Simulation summary

tetragonal Ni₂CuSn (I4/mmm), under biaxial strain of +2% in the (001) plane by PET-MAD-S 1.6 (machine-learned potential) => cell volume per atom 13.0 A^3/atom [experiment: unstrained Ni2CuSn (Fm-3m): volume 13.05 Å³/atom (diffraction)]
NiPd3Ag (C2/c) by DFT (r2SCAN) => cell volume per atom 14.7 A^3/atom
tetragonal Lu₄Ir₂AgAuC₂ (I4/mmm) by DFT (PBEsol) => cell volume per atom 17.6 A^3/atom
tetragonal WRu₂Zn (P4/mmm) by DFT (PBEsol) => cell volume per atom 13.9 A^3/atom
trigonal Pd₂Tl₃ (P3̄m1) by optB88-vdW => cell volume per atom 23.5 A^3/atom
rhombohedral Zn₂SnSiO₆ (R3), under biaxial strain of +1.2% in the (112̄0) plane by r2SCAN+rVV10 => cell volume per atom 9.9 A^3/atom
rhombohedral Sb₂S₂Te (R3̄m) by rev-vdW-DF2 => cell volume per atom 26.9 A^3/atom
orthorhombic MoIr₂Zn (Cmmm) by DFT (PBEsol) => cell volume per atom 14.0 A^3/atom
TiRh3 (Pm-3m), +3% uniaxial strain along [111] by DFT (r2SCAN) => cell volume per atom 14.2 A^3/atom [experiment: unstrained TiRh3 (Pm-3m): volume 13.96 Å³/atom (diffraction)]
In8P3As4Sb (Pm) by PET-OMAD-S (machine-learned potential) => cell volume per atom 27.9 A^3/atom
rhombohedral FeCN₂ (R3̄m) by r2SCAN+rVV10 => cell volume per atom 10.1 A^3/atom [experiment: FeCN2 (P63/mmc): volume 10.87 Å³/atom (293 K, diffraction)]
monoclinic Ta₄ZrTi₃Si₄ (C2/m) by hybrid DFT (HSE06) => cell volume per atom 16.0 A^3/atom
PbTiO3 (P21/m), +1.5% biaxial strain in the (100) plane by DFT (PBEsol) => cell volume per atom 15.4 A^3/atom [experiment: unstrained PbTiO3 (P4mm): volume 12.68 Å³/atom (298 K, diffraction)]
monoclinic Mo₃WO₁₂ (Cm) by PET-MAD-S 1.6 (machine-learned potential) => cell volume per atom 14.1 A^3/atom
trigonal Ge₃Sn (P3̄m1) by GFN1-xTB (tight binding) => cell volume per atom 26.3 A^3/atom
In4As3Sb (R3m) by PET-OMAD-S (machine-learned potential) => cell volume per atom 29.8 A^3/atom
trigonal Ti₃S₂Te₄ (P3m1), at 6 GPa by r2SCAN+rVV10 => cell volume per atom 21.8 A^3/atom
Ti3Mo2Zr3C8 (P3m1) by DFT (r2SCAN) => cell volume per atom 14.2 A^3/atom
NiGe2 (Fm-3m) by optPBE-vdW => cell volume per atom 16.2 A^3/atom
IrAg7 (Fm-3m) by DFT (r2SCAN) => cell volume per atom 16.7 A^3/atom
tetragonal Rb₂TeCl₆ (I4/m) by SevenNet-l3i5 (machine-learned potential) => cell volume per atom 33.0 A^3/atom [experiment: Rb2TeCl6 (Fm-3m): volume 29.66 Å³/atom (diffraction)]
monoclinic InAlTe₃ (Cc) by r2SCAN+SOC => cell volume per atom 35.1 A^3/atom
trigonal Al₄N₃P (P3m1), at 12 GPa by MACE-MPA-0 (machine-learned potential) => cell volume per atom 11.9 A^3/atom
trigonal MgCd₂HgSe₄ (P3m1) by DFT (r2SCAN) => cell volume per atom 28.4 A^3/atom